DFT results

Au4SSe (space group #38) / PBE / density 9.629 g/cm³ / lattice constant b 4.633 Å / mean distance from the Au site to its first shell of neighbours 2.764 Å
Nb2S5 (space group #139) / PET-OMAD-S (machine-learned potential) / bulk modulus 57 GPa
TbPtNiSi2 (space group P4/nmm) / PBE (remark: 4f levels left out) / calculated gap between filled and empty bands at the mesh's k-points, which can be wider than the band gap (0 if under 0.1 eV) 0.00 eV
ZrSnN2Cl2, free-standing 2D crystal / HSE06@PBE / calculated band gap 2.6 eV
AgPd3Zn4 (space group #166) / LDA / calculated band gap 0.0 eV
TiMoN2 (space group #187), -3% biaxial strain in the (10-10) plane, other dimensions held / PBE / density of states within about 0.2 eV of the Fermi level 0.371 states/eV per atom / mean Fermi velocity 2.250 10⁵ m/s / energy relative to the unstrained cell 47.29 meV/atom / mean in-plane stress, positive in tension -27.17 GPa
bayerite H3AlO3 (space group P21/c) / PBE+D3(BJ) / lattice constant a 4.733 Å / lattice constant b 8.659 Å / lattice constant c 5.063 Å / density 2.572 g/cm³ / mean distance to the nearest neighbour 1.111 Å / β of the conventional cell 103.9 °; vs measured: H3AlO3 (bayerite, P21/c): density = 2.53 g/cm³ (298 K)
NiSe2 (space group Pa-3) / PBEsol / lattice constant a 5.833 Å / density 7.251 g/cm³ / mean distance to the nearest neighbour 2.416 Å / shortest distance from Se to its first shell of neighbours 2.416 Å / longest distance from Se to its first shell of neighbours 2.552 Å; vs measured: a = 5.96 Å (pyrite), density = 6.7948 g/cm³ (300 K)
manganese metal (space group #225), at 2 GPa / AM05 (remark: doubtful) / volume 10 Å³ per atom; vs measured: Mn (I-43m) at ambient pressure: volume = 12.21 Å³/atom (298 K, diffraction)
MgScPtSi (space group #186) / revPBE / calculated band gap 0.0 eV
rutile MgF2 (space group P42/mnm) / RPBE / volume 12 Å³ per atom; vs measured: volume = 10.87 Å³/atom (diffraction)
PtPd2NiSi4 (space group Pm), +1.5% biaxial strain in the (001) plane, other dimensions held / PBE / density of states within about 0.2 eV of the Fermi level 0.304 states/eV per atom / energy relative to the unstrained cell 6.736 meV/atom / mean in-plane stress, positive in tension 4.866 GPa
Lu4CoGa6Al6 (space group #229) / PBE / magnetic moment 0.0 μB per atom
In2Ga2N3F3 (space group #146) / PET-MAD-S 1.6 (machine-learned potential) / formation energy -1.2 eV per atom
Ni2SeS (space group #187) / r2SCAN / elastic constant C13 101.0 GPa / elastic constant C33 188.6 GPa / elastic constant C44 2.96 GPa / Poisson's ratio (Hill average) 0.456
hafnium dioxide (space group #137), -1.6% uniaxial strain along [100] / vdW-DF2 / volume 12 Å³ per atom; vs measured: unstrained HfO2 (P21/c): volume = 11.53 Å³/atom (diffraction)
WNbCSi (space group #160), +3.6% biaxial strain in the (0001) plane / MACE-MPA-0 (machine-learned potential) / volume 14 Å³ per atom
GaBCO, sheet / PBEsol / lattice constant a 2.856 Å / mean distance to the nearest neighbour 1.754 Å / height between the outermost atoms 2.968 Å
Ga4AlN5 (space group #119), +1.5% biaxial strain in the (100) plane, other dimensions held / PBEsol / calculated band gap 1.8 eV; vs measured: Al0.2Ga0.8N (alloy, P63mc): optical gap = 3.88 eV (film, 298 K, n-type, on sapphire, transmission cut-off near 320 nm, optical transmission)
WMo (space group #65), -0.8% uniaxial strain along [001] / PET-OMat-S (machine-learned potential) / energy relative to the unstrained cell 1.080 meV/atom / uniaxial stress, positive in tension -2.661 GPa
HfGeSn3S5Se5 (space group P3m1) / PET-OMat-S+D3(BJ) (machine-learned potential) / lowest optical phonon at the zone centre (negative if imaginary) 12.47 cm⁻¹
AlBP2 (space group Cm) / PBEsol / volume 17 Å³ per atom
VMoSeTe3 (space group #156), on the lattice of WMoSeTe3 / rev-vdW-DF2 / mean distance to the nearest neighbour 2.654 Å / mean distance from the V site to its 6 nearest neighbours 2.685 Å
rhombohedral antimony, at 1.5 GPa / PBE (remark: doubtful: the k-mesh, or the interpolation on it, may be too coarse) / density of states within about 0.2 eV of the Fermi level 0.067 states/eV per atom / Drude plasma energy (mean over directions) 2.265 eV / Drude plasma energy (in the basal plane) 2.392 eV / Drude plasma energy (along c) 1.987 eV / resistivity times mean free path, ρλ (mean over directions) 80.95 10⁻¹⁶ Ω m² / resistivity times mean free path, ρλ (in the basal plane) 76.65 10⁻¹⁶ Ω m²
WNi (space group #123), -1.6% biaxial strain in the (001) plane / rSCAN / volume 13 Å³ per atom
InAlP2 (space group #160), -2.4% uniaxial strain along [11-20] / GFN1-xTB (tight binding) / energy relative to the unstrained cell 3.456 meV/atom / uniaxial stress, positive in tension -1.993 GPa
Li2TaVN4 (space group C2/m), on the lattice of Li2TaNbN4 / LDA / mean distance to the nearest neighbour 2.050 Å / mean distance from the V site to its 6 nearest neighbours 2.019 Å
TiRuIrAl (space group #99), -1.5% uniaxial strain along [001] / PBEsol / mean transverse strain 0.423 %
Ag2Cu3InSn2 (space group Pm), -2% biaxial strain in the (100) plane / r2SCAN / longest distance from Cu to its first shell of neighbours 2.967 Å / strain normal to the (100) plane 2.727 %
palladium / SCAN / volume 15 Å³ per atom; vs measured: volume = 14.71 Å³/atom (diffraction)
BC8 tin / LDA / density of states within about 0.2 eV of the Fermi level 0.270 states/eV per atom
TaNbP2 (space group #44) / PBEsol / shear modulus (Hill average) 119.6 GPa / Young's modulus (Hill average) 301.9 GPa